Computed values

Q: What does PBE0@PBE give for a sheet of orthorhombic GeS in Pnma (3 layers)?
A: The E$_{vac}$ − E$_{CBM}$ is 3.0 eV.
In the lab, GeS (Pnma) shows an electron affinity of 4.11 eV (photoemission ionisation energy minus band gap).

Q: What does DFT-LDA give for a neutral oxygen vacancy (site 1 of 2) in Al3 Ga1 O6 in R3 (relative to the pure elements, supercell of 40 atoms) (remark: doubtful: it includes the strain energy of another functional's geometry)?
A: The defect formation energy is 7.1 eV.

Q: What does PW91 give for a neutral hydrogen interstitial in tetragonal spinel Mn$_{3}$O$_{4}$ (28-atom supercell, O-rich conditions) (remark: doubtful: it includes the strain energy of another functional's geometry)?
A: The defect formation energy is 1.0 eV.

Q: What does PBE0@PBE give for the (11-20) surface of CdZnSSe in P3m1 (8.2 Å film)?
A: The E$_{vac}$ − E$_{CBM}$ is 3.5 eV.

Q: What does MACE-MPA-0+D3(BJ) (machine-learned potential) give for In1 O3 Sc1 in R$\bar{3}$?
A: The bulk modulus B$_{0}$ is 168 GPa.

Task: estimate the revPBE result for a nanosheet of CdI2-type HfS$_{2}$ (1-layer slab).
Answer: calculated direct gap E$_{g}$,dir 2.219 eV

Q: What does MS2 give for neutral tin on the scandium site in Li1 Sc1 Sn1 in F$\bar{4}$3m (relative to the pure elements, supercell of 24 atoms) (remark: doubtful: it includes the strain energy of another functional's geometry)?
A: The defect formation energy is 1.2 eV.

Q: What does hybrid DFT (HSE06) give for NiAs-type CrTe?
A: The calculated energy band gap is 0.0 eV.
Experiment gives CrTe (P63/mmc) a band gap of 0 eV (B8_1 (NiAs type), metallic, no gap).